First-principles data

ZrPbO2Se [P4/mmm, #123] was studied in DFT-LDA, where its V/N equals 18.1 Å³ per atom.
fcc nickel (ISPIN = 1) was studied in RPBE, where its V/N equals 11.1 Å³ per atom. In the lab, Ni (Fm-3m) shows a volume of 10.94 Å³/atom (diffraction).